{"formula": "tetragonal Hf₄MnRh₃", "sg": "No. 123", "case": "uniaxial strain ∥ [110]: +2.4%", "xc": "r2SCAN+rVV10+SOC", "theoretical band gap [eV]": 0.00}
{"formula": "orthorhombic RhPd₃", "sg": "No. 47", "xc": "PBEsol+SOC", "remark": "doubtful", "net moment [μB per atom]": 0.19}
{"formula": "Y2Au3Si", "sg": "Pmm2", "case": "+1% biaxial strain in the (100) plane", "xc": "PBEsol", "density of states within about 0.2 eV of the Fermi level [states/eV per atom]": 0.473, "mean in-plane stress, positive in tension [GPa]": 2.451}
{"formula": "BaCa2GaO4F", "sg": "I4/mcm", "case": "-3% biaxial strain in the (001) plane", "xc": "HSE06", "theoretical band gap [eV]": 6.23}
{"formula": "La4Ru4AlGa", "sg": "C2", "case": "-2.4% biaxial strain in the (100) plane", "xc": "PBEsol", "density of states within about 0.2 eV of the Fermi level [states/eV per atom]": 0.630, "energy relative to the unstrained cell [meV/atom]": 7.028, "mean in-plane stress, positive in tension [GPa]": -2.069}
{"formula": "monoclinic Ca₂Ti₂SnO₈", "sg": "No. 12", "case": "uniaxial strain ∥ [001]: -1.5%", "xc": "r2SCAN+D3(BJ)-ATM", "remark": "doubtful", "mean electron mass [electron masses]": 2.29}
{"formula": "monoclinic Tl₂CuMnCl₆", "sg": "No. 12", "case": "parallel (FM) spin order", "xc": "PBEsol", "net moment [μB per atom]": 0.40}
{"formula": "perovskite KZnF₃", "case": "+2.4% (110) biaxial strain, out-of-plane dimension fixed", "xc": "GW (G₀W₀@PBE)", "theoretical band gap [eV]": 7.31}
{"formula": "hexagonal Gd₂O₂S", "case": "+2.25% (11-20) biaxial strain", "xc": "CHGNet 0.3.0 (machine-learned potential)", "energy relative to the unstrained cell [meV/atom]": 6.976, "mean in-plane stress, positive in tension [GPa]": 2.757}
{"formula": "trigonal Ti₃MoIr₂", "sg": "No. 164", "xc": "AM05", "density of states within about 0.4 eV of the Fermi level [states/eV per atom]": 0.353}
{"formula": "orthorhombic TiB", "sg": "No. 62", "case": "uniaxial strain ∥ [100]: +1.5%", "xc": "PBEsol", "theoretical band gap [eV]": 0.00, "measured": "unstrained TiB (Pnma): band gap = 0 eV (a metal, no gap)"}
{"formula": "monoclinic SrAl₂O₄", "xc": "HSE06", "theoretical smallest direct gap [eV]": 6.046, "median energy of the optical transitions [eV]": 13.04, "measured": "optical gap = 6.5 eV (onset of fundamental absorption in VUV spectra)"}